How well do first-principles methods describe RbInSe2 (C2/c)?

Volume. Calculations give 33.1 Å³/atom with r2SCAN+rVV10, 32.88 Å³/atom with HSEsol and 34.07 Å³/atom with r²SCAN. In the lab it is 32.77 Å³/atom (diffraction).